DFT results

According to LDA (VWN), CaCu5-type SrCu5 in P6/mmm, hexagonal (-1% biaxial strain in the (0001) plane) has a density of states within about 0.2 eV of the Fermi level of 0.498 states/eV per atom.
At the GGA-PBE level, paraelectric LiNbO3 in R-3c (remark: doubtful: it includes the strain energy of another functional's geometry) shows a formation energy of -2.56 eV per atom. In the lab, LiNbO3 (rhombohedral, R3c) shows a formation enthalpy of -1342 kJ/mol (powder, 298 K, oxide melt solution calorimetry with thermochemical cycle).
According to MACE-MPA-0 (machine-learned potential), WMo in Cmmm (-3% biaxial strain in the (100) plane) has an energy relative to the unstrained cell of 57.17 meV/atom and a mean in-plane stress, positive in tension of -19.68 GPa.
At the B3LYP level, CuInCl4 in P2/m (at 8 GPa) shows a computed smallest direct gap of 2.686 eV.
At the GGA-PBE level, WPtTe4 in P-6m2, hexagonal (at 4 GPa) shows a density of states within about 0.2 eV of the Fermi level of 0.369 states/eV per atom.
According to GGA-PBEsol, FeB in Pnma, orthorhombic (+1.2% uniaxial strain along [010]) has a longest distance from B to its first shell of neighbours of 1.806 Å and a mean transverse strain of -0.490 %.
According to rigid-ion Morse (force field), SrGe2O5 in P-1 (remark: doubtful) has a volume of 12.4 Å³ per atom.
At the r²SCAN level, In2NP in R3m, rhombohedral shows a density of states within about 0.2 eV of the Fermi level of 0.100 states/eV per atom.
According to GGA-PBEsol, Bi2AlFeO6 in R3, rhombohedral (remark: not the ground state) has a shear modulus (Hill average) of 55.34 GPa, a Young's modulus (Hill average) of 144.8 GPa, an elastic constant C11 of 255.6 GPa, an elastic constant C12 of 131.7 GPa, an elastic constant C13 of 58.94 GPa and an elastic constant C33 of 173.7 GPa.
According to GGA-PBE, GeSb2Te4 in I-4m2, tetragonal has a volume of 32.2 Å³ per atom.
According to MACE-MPA-0 (machine-learned potential), ScBPAs in R3m has a lowest optical phonon at the zone centre (negative if imaginary) of 71.38 cm⁻¹.
At the LDA level, SrAu2Se4 in I4_1/a, tetragonal shows a lattice constant a of 7.363 Å, a lattice constant c of 12.50 Å, a density of 7.814 g/cm³ and a mean distance to the nearest neighbour of 2.545 Å.
At the GGA-PBE level, CrFeAs2 in P-3m1, trigonal (+0.5% biaxial strain in the (0001) plane) shows a magnetic moment of 0.63 μB per atom.
According to r²SCAN, Hg3SSe2 in I-4m2, tetragonal (remark: without LO-TO splitting) has a highest zone-center phonon of 229 cm⁻¹.
According to GGA-PBE, TiSiO4 in R3m, rhombohedral has an energy relative to the F-43m order of 12.48 meV/atom, a hole mass (harmonic mean over directions) of 1.521 m_e and a highest zone-centre vibration of the computed cell of 1152 cm⁻¹.
At the GGA-PBEsol level, VSiC2 in P3m1, trigonal (on the lattice of NbSiC2) (remark: doubtful) shows a density of states within about 0.2 eV of the Fermi level of 0.523 states/eV per atom and a spin polarisation near the Fermi level of 5.00 %.